DFT results

1. Al2GaZr in I4/mmm, at a pressure of 5 GPa: hybrid DFT (HSE06) average DOS within approximately ±0.2 eV of the Fermi level 0.251 states/eV per atom, average Fermi velocity 8.120 10⁵ m/s
2. RuCdF6 in R-3: DFT-PBEsol lowest ω_opt(Γ) (< 0 if imaginary) 105.1 cm⁻¹
3. RbBrF6 in R-3m, (10-10) biaxial strain, ε_∥ = +3%, ε_⊥ = 0: hybrid DFT (HSE06) calculated E_g (direct) 5.407 eV, strain energy 2.520 meV/atom, mean in-plane stress (negative in compression) 0.686 GPa
4. Mg2Ca4Sb3As in Cm: hybrid DFT (HSE06) calculated E_g (direct) 1.788 eV
5. Sr3BaO4 in Pm-3m: hybrid DFT (HSE06) formation enthalpy -2.67 eV per atom
6. NbTaSnSO5 in Cm: DFT-PBEsol average volume per atom 16.4 Å^3/atom
7. Ga2CuAsS2 in I-4m2: hybrid DFT (HSE06) calculated E_g 1.20 eV
8. NbZrBa2O6 in Fm-3m, at a pressure of 2 GPa: DFT (r2SCAN) electron-phonon coupling strength λ 0.185, electronic MFP λ_e (T = 300 K) 14.45 nm
9. Ga2Ag2SeTe3 in C2: HSEsol transverse elastic wave velocity in the polycrystal 1.815 km s⁻¹, Debye temperature from elastic wave velocities 199.1 K
10. pyrite-type GeN2, under biaxial strain of +0.5% in the (001) plane: DFT-PBEsol (remark: without LO-TO splitting) top zone-centre optical mode 988 cm⁻¹
11. InAg2NaCl6 in R3: hybrid DFT (HSE06) (remark: without LO-TO splitting) top zone-centre optical mode 272 cm⁻¹
12. 1T-NiTe2 in P-3m1: rMS-RPBEl average volume per atom 22.2 Å^3/atom; vs experiment: volume 22.94 Å³/atom (diffraction)